When Cd4Hg2SSe5 (P3m1) is calculated with Stillinger-Weber (force field), the V/N is 27.3 Å³/atom.
We ran DFT-LDA on Ni4GeSi3 (R3) and found that its formation energy per atom is -0.34 eV atom⁻¹.
When BaCuAlH6 (F-43m) is calculated with revTPSS (remark: doubtful: it includes the strain energy of another functional's geometry), the formation energy per atom is -0.13 eV atom⁻¹.
We ran MACE-MPA-0 (machine-learned potential) on NbGa3 (I4/mmm) and found that its V/N is 15.8 Å³/atom. In the lab, it shows a volume of 15.65 Å³/atom (293 K, diffraction).
When LaLuV2O8 (I-4m2) is calculated with DFT (PBE), the V/N is 14.3 Å³/atom.
We ran MACE-MPA-0 (machine-learned potential) on B2NAs (P-4m2) (cell parameters taken from B2NP) (remark: doubtful: it relaxed to a cell whose proportions differ from the given one's by over 8%; without LO-TO splitting) and found that its highest Γ-point phonon frequency is 851 cm⁻¹.
When Fe4GeSi3 (R3) (+3% biaxial strain parallel to (0001)) is calculated with MACE-MPA-0 (machine-learned potential), the strain energy is 21.42 meV atom⁻¹ and the mean biaxial stress (tension positive) is 9.421 GPa.
We ran RPBE on Ag3Cu9Sn4 (Pm) (remark: doubtful) and found that its DOS within ~0.4 eV of E_F is 0.259 states/eV per atom.